DFT results

## Hf2ZrSSe5 in P3m1, on the lattice of Hf2TiSSe5
rVV10 results
remark: without LO-TO splitting
maximum zone-center phonon frequency (no LO-TO splitting): 299 cm-1

## C54-TiSi2, under biaxial strain of -2.4% in the (001) plane
DFT (r2SCAN) results
remark: without LO-TO splitting
maximum zone-center phonon frequency (no LO-TO splitting): 448 cm-1

## ordered SnS0.5Se0.5Te in P3m1, #156, under biaxial strain of +2% in the (0001) plane
rVV10 results
remark: doubtful: it relaxed to a cell whose proportions differ from the given one's by over 8%; without LO-TO splitting
maximum zone-center phonon frequency (no LO-TO splitting): 215 cm-1

## KNbO3 in Amm2, -0.8% biaxial strain in the (010) plane
DFT (r2SCAN) results
remark: without LO-TO splitting
maximum zone-center phonon frequency (no LO-TO splitting): 602 cm-1
experiment: unstrained KNbO3 (orthorhombic perovskite, Amm2): highest zone-centre phonon 602 cm⁻¹ (ceramic, 300 K, Raman scattering)

## Ga3SbNAs3 in Amm2, #38
PET-MAD-S 1.6 (machine-learned potential) results
remark: without LO-TO splitting
maximum zone-center phonon frequency (no LO-TO splitting): 495 cm-1

## Zn2CdTe3 in Cmc21, #36
Stillinger-Weber (force field) results
remark: without LO-TO splitting
maximum zone-center phonon frequency (no LO-TO splitting): 273 cm-1

## Mg2CdHgZn2Te6 in P2, #3, under biaxial strain of -2.4% in the (001) plane
hybrid DFT (HSE06) results
remark: without LO-TO splitting
maximum zone-center phonon frequency (no LO-TO splitting): 282 cm-1

## Hf2Pt2AlSb in I-42d, #122
DFT (PBEsol) results
remark: without LO-TO splitting
maximum zone-center phonon frequency (no LO-TO splitting): 301 cm-1